## Cu2O [Pn-3m], +3% uniaxial strain along [111]
PBE+U results
V/N: 13.9 Å^3/atom
experimental value: unstrained Cu2O (Pn-3m): volume 12.96 Å³/atom (diffraction)